1. monoclinic Gd4Si3S12 [P21/c]: HSE06 calculated least direct gap 3.32 eV, calculated band gap with spin-orbit coupling 3.04 eV
2. trigonal K2SeO3 [P-3], (0001)-oriented surface: r2SCAN+rVV10 (remark: may be polar) surface energy 0.70 J/m2
3. pseudobrookite cobalt dititanate, (110)-oriented surface: r2SCAN+U+rVV10 surface energy 1.07 J/m2
4. ZrVMo [Imma], (211) surface: r²SCAN work function 3.78 eV
5. zircon lutetium orthovanadate: HSE06 calculated least direct gap 4.49 eV [measured: band gap = 3.76 eV (optical absorption)]
6. monoclinic PdHfTe2 [P21/c]: r2SCAN+rVV10 volume 26.9 Å³/atom
7. tetragonal HfCuGe [I4/mmm], (112)-oriented surface: r²SCAN surface energy 1.55 J/m2
8. monoclinic Ti3VMo [C2/m], (001)-oriented surface: r²SCAN work function 3.41 eV